1. NaPoSeS (I-4m2, No. 119), m/n superlattice, m = 1, n = 1: HSE06 hybrid DFT (remark: doubtful) density of states N(E) averaged over approximately EF ± 0.4 eV 0.166 states/eV per atom
2. 2H-niobium(IV) sulfide: r2SCAN+D3(BJ) crystallographic density Dx 4.532 g cm⁻³, mean nearest-neighbor separation 2.472 angstrom, unit-cell edge length a 3.334 angstrom, unit-cell edge length c 11.96 angstrom, average distance from Nb to its 6 nearest neighbors 2.472 angstrom [experiment: density = 4.41 g/cm³ (hexagonal), a = 3.31, c = 11.89 Å (hexagonal, two-layer)]
3. ZrPt (Cmcm, No. 63): HSE06 hybrid DFT computed band gap 0.0 eV [experiment: band gap = 0 eV (a metal, no gap)]
4. SnGeSTe (R3m): HSE06 hybrid DFT computed band gap 0.7 eV
5. TlRbLi2TeSe (Pmm2, No. 25), m/n superlattice, m = 3, n = 3: CAM-B3LYP computed band gap 4.2 eV
6. ScFeSiSe (C2/m, No. 12), m/n superlattice, m = 2, n = 2: HSE06 hybrid DFT largest local magnetic moment (spin contribution) 2.949 μ_B
7. HfCoPdIn (P4/nmm, No. 129): r2SCAN meta-GGA density of states N(E) averaged over approximately EF ± 0.4 eV 0.412 states/eV per atom, spin polarisation in the vicinity of the Fermi level 9.69 %, largest local magnetic moment (spin contribution) 1.441 μ_B
8. AuCO3 (R-3c): GGA-PBEsol E_f -0.6 eV/atom
9. SrAgIn2Sn (I4mm, No. 107): r2SCAN meta-GGA density of states N(E) averaged over approximately EF ± 0.4 eV 0.228 states/eV per atom
10. LiIr2Si (Fm-3m, No. 225): HSE06 hybrid DFT density of states N(E) averaged over approximately EF ± 0.4 eV 0.178 states/eV per atom, arithmetic mean of the Voigt and Reuss shear moduli 150.3 GPa, isotropic Young's modulus in the Voigt–Reuss–Hill (VRH) scheme 378.7 GPa, second-order elastic constant C11 515.9 GPa, second-order elastic constant C12 135.7 GPa, second-order elastic constant C44 128.4 GPa
11. Mg2RuAg (P4/mmm, No. 123): HSE06 hybrid DFT density of states N(E) averaged over approximately EF ± 0.4 eV 0.342 states/eV per atom, arithmetic mean of the Voigt and Reuss shear moduli 56.16 GPa, isotropic Young's modulus in the Voigt–Reuss–Hill (VRH) scheme 142.1 GPa, second-order elastic constant C11 169.4 GPa, second-order elastic constant C12 61.38 GPa, second-order elastic constant C13 74.50 GPa
12. Mo2NiPt (Pmm2), 1 + 1 superlattice: r2SCAN meta-GGA mean atomic volume 14 Å^3/atom
13. Ti6NbMoCu4 (Pmmm), 1 + 1 superlattice: GGA-PBEsol computed band gap 0.0 eV
14. Ag4Au2InSn (P3m1, No. 156), m/n superlattice, m = 2, n = 2: r2SCAN meta-GGA (remark: doubtful: differences from other cells or methods may come from unequal k-meshes, smearings or other settings) mean nearest-neighbor separation 2.909 angstrom, unit-cell edge length a 3.055 angstrom, unit-cell edge length c 38.02 angstrom, average distance from In to its 12 nearest neighbors 3.011 angstrom
15. YSiGe (I-4m2, No. 119), m/n superlattice, m = 1, n = 1: PET-OMat-S (machine-learned potential) mean atomic volume 21 Å^3/atom
16. Al2Te3 (dialuminum tritelluride) (I41md, No. 109): WC (remark: doubtful: it includes the strain energy of another functional's geometry) E_f -0.4 eV/atom [experiment: Al2Te3 (phase not stated): formation enthalpy = -78 kcal/mol (298 K, combustion microbomb calorimetry)]
17. MoB (I41/amd): r2SCAN meta-GGA density of states N(E) averaged over approximately EF ± 0.4 eV 0.334 states/eV per atom
18. BaTiS3 (Pm-3m): HSE06 hybrid DFT E_f -1.8 eV/atom
19. ordered CaCoSn0.5Si0.5 (P21/m, No. 11), m/n superlattice, m = 2, n = 2: MACE-MPA-0 (machine-learned potential) E_f -0.4 eV/atom
20. Ba2H2O2BrCl (P3m1), 1 + 1 superlattice: HSE06 hybrid DFT computed band gap 5.9 eV
21. Sc2HfIn (P4/mmm): r2SCAN meta-GGA unit-cell edge length a 3.292 angstrom, unit-cell edge length c 8.409 angstrom, crystallographic density Dx 6.983 g cm⁻³, mean nearest-neighbor separation 3.121 angstrom, average distance from In to its 12 nearest neighbors 3.168 angstrom
22. YLuAg2Te4 (P-3m1, No. 164), m/n superlattice, m = 2, n = 2: GGA-PBEsol mean atomic volume 27 Å^3/atom
23. CuAu-type copper indium disulfide: DFT-LDA mean atomic volume 20 Å^3/atom [experiment: CuInS2 (I-42d): volume = 21.04 Å³/atom (diffraction)]
24. Co4Fe2AlGa (Pmmn), 2 + 2 superlattice: HISS density of states N(E) averaged over approximately EF ± 0.4 eV 0.319 states/eV per atom, spin polarisation in the vicinity of the Fermi level -29.89 %, largest local magnetic moment (spin contribution) 3.268 μ_B
25. YLa3O (Pm-3m, No. 221): r2SCAN meta-GGA E_f -1.2 eV/atom
26. Ca2LiCdGa6 (P-4m2, No. 115), m/n superlattice, m = 1, n = 1: PET-MAD-S 1.6 (machine-learned potential) mean atomic volume 20 Å^3/atom
27. ordered KAlSe0.5S1.5 (Cm, No. 8): r2SCAN meta-GGA hole effective mass (harmonic mean over directions) 0.731 m0
28. Rb2MnBr4 (I4/mmm, No. 139): HSE06 hybrid DFT (remark: not the ground state) largest local magnetic moment (spin contribution) 4.642 μ_B
29. NbCo2 (Fd-3m): GGA-PBEsol E_f -0.2 eV/atom [experiment: formation enthalpy = -13.7 kcal/mol, or -0.198 eV/atom (298 K)]
30. LaAuCuGa2 (P4/nmm, No. 129): GGA-PBEsol density of states N(E) averaged over approximately EF ± 0.4 eV 0.550 states/eV per atom
31. AlB2-type calcium disilicide: optPBE-vdW mean atomic volume 21 Å^3/atom [experiment: CaSi2 (P-3m1): volume = 22.25 Å³/atom (diffraction)]
32. CrMoB3 (Amm2, No. 38), m/n superlattice, m = 1, n = 1: GGA-PBEsol magnetization M 0.1 μB per atom